Computed values

When cubic aluminum arsenide (uniaxial strain ∥ [111]: +1%) is calculated with DFT-PBEsol, the average volume per atom is 23.0 Å³/atom. Experiment gives unstrained AlAs (F-43m) a volume of 22.67 Å³/atom (diffraction).

When ordered In$_{0.5}$Al$_{0.5}$N [#156] (+0.8% isotropic strain within the (0001) plane) is calculated with PBEsol on HSE06 bands + SOC, the isotropic average of the electron mobility at T = 300 K is 915.6 cm²/Vs, the electron mobility (strain-plane average, 300 K) is 901.0 cm²/Vs, the out-of-plane electron mobility at 300 K under in-plane strain is 944.7 cm²/Vs, the directionally averaged hole mobility at 300 K is 34.95 cm²/Vs, the average hole drift mobility in the plane of strain at 300 K is 44.33 cm²/Vs and the hole mobility μ$_⊥$ at 300 K (perpendicular to the strain plane) is 16.21 cm²/Vs.

We ran PET-MAD-S 1.6 (machine-learned potential) on antiperovskite MgCNi$_3$ (+2% isotropic strain within the (001) plane) and found that its lowest zone-center optical phonon frequency (negative if imaginary) is 145.2 cm-1.

We ran DFT-PBEsol on rubidium hexafluorosilicate [#225] (remark: without LO-TO splitting) and found that its highest-frequency Γ mode without LO–TO splitting is 718 cm-1. In experiments on Rb2SiF6 (Fm-3m), the highest zone-centre phonon is 732 cm⁻¹ (powder, infrared absorption in Nujol mull).

We ran DFT-PBEsol on fcc copper (biaxially strained by -2.4% in the (001) plane, cell otherwise fixed) and found that its resistivity ρ at 300 K is 1.5 μΩ cm. In the lab, unstrained Cu (Fm-3m) shows a resistivity of 1.72 μΩ cm (OFHC copper).

When bcc zirconium is calculated with MEAM (force field), the structural energy difference ΔE relative to the hcp phase is 18.93 meV atom⁻¹.

When L12 AuPd$_3$ is calculated with DFT (r2SCAN), the theoretical E$_g$ is 0.00 eV.

We ran DFT-PBE on zinc blende cadmium telluride and found that its m$_e$* is 0.05 m_e. As measured, CdTe (F-43m) has an electron mass of 0.096 m_e (cubic).

When rock salt zirconium nitride is calculated with DFT (LDA), the average volume per atom is 11.5 Å³/atom. As measured, ZrN (Fm-3m) has a volume of 11.99 Å³/atom (diffraction).

When TaZrC$_2$ [#123] is calculated with DFT (LDA), the formation energy from the elements is -0.84 eV per atom.

When Ca$_2$SO [#123] is calculated with DFT-PBE (remark: doubtful: the cell and its end members may not have kept one structure), the mixing enthalpy with respect to Fm-3m CaS and Fm-3m CaO is 263.8 meV atom⁻¹.

When MoSi$_2$C$_3$ [#156] is calculated with PET-OMat-S (machine-learned potential), the formation energy from the elements is 0.10 eV per atom.

We ran DFT-PBE on platinum [#225] and found that its average volume per atom is 15.6 Å³/atom. Experiment gives it a volume of 15.08 Å³/atom (diffraction).

We ran DFT-PBEsol on cristobalite-type BAsO4 [I-4] (remark: doubtful) and found that its hole effective mass (harmonic mean over directions) is 2.176 m_e.

We ran DFT-PBEsol on NbAsP [#8] and found that its B$_0$ is 152 GPa.

We ran PBE+D3(BJ) on zinc blende silicon carbide and found that its hole effective mass (harmonic mean over directions) is 0.505 m_e. Measurements on it find a hole mass of 0.45 m_e (3C).

When dibarium silicide [#62] is calculated with DFT-PBEsol, the isotropic shear modulus μ (Hill approximation) is 13.25 GPa, the Young's modulus E in the Hill approximation is 33.92 GPa, the Poisson's ratio (Voigt–Reuss–Hill average) is 0.280, the polycrystalline longitudinal elastic wave velocity v$_l$ is 3.067 km s⁻¹, the polycrystalline shear wave velocity is 1.696 km s⁻¹ and the Debye characteristic temperature from elastic data is 169.8 K.

When MoTiN [#156] is calculated with PW91, the theoretical E$_g$ is 0.00 eV.

We ran DFT-PBEsol on rock salt lithium fluoride (uniaxial strain ∥ [001]: +3%) and found that its lowest zone-center optical phonon frequency (negative if imaginary) is 224.9 cm-1.

When B1 yttrium monosulfide (biaxially strained by +1.6% in the (001) plane, cell otherwise fixed) is calculated with LDA (VWN), the DOS near E$_F$ (about ±0.2 eV) is 0.453 states/eV per atom and the mean Fermi velocity ⟨v$_F$⟩ is 8.714 10⁵ m/s.

When PtCu2Al [Fm-3m] is calculated with WC, the formation energy from the elements is -0.35 eV per atom.

When carbon [#227] (+0.8% isotropic strain within the (001) plane) is calculated with GW (G0W0 from PBE), the theoretical E$_g$ is 5.19 eV. Experimentally, unstrained C (diamond II, Fd-3m) has a band gap of 5.47 eV.

When ordered Sc$_{0.5}$Al$_{0.5}$N [#166] (+1.12% shear deformation between [0001] and [11-20]) is calculated with PBEsol on HSE06 bands + SOC, the isotropic average of the electron mobility at T = 300 K is 508.8 cm²/Vs and the directionally averaged hole mobility at 300 K is 322.9 cm²/Vs.

When Ga$_3$NAs$_2$ [#119] is calculated with PET-OMAD-S (machine-learned potential), the isotropic shear modulus μ (Hill approximation) is 46.00 GPa, the Young's modulus E in the Hill approximation is 117.7 GPa, the elastic stiffness constant C$_{11}$ is 165.0 GPa, the elastic stiffness constant C$_{12}$ is 41.80 GPa, the elastic stiffness constant C$_{13}$ is 66.59 GPa and the elastic stiffness constant C$_{33}$ is 121.3 GPa.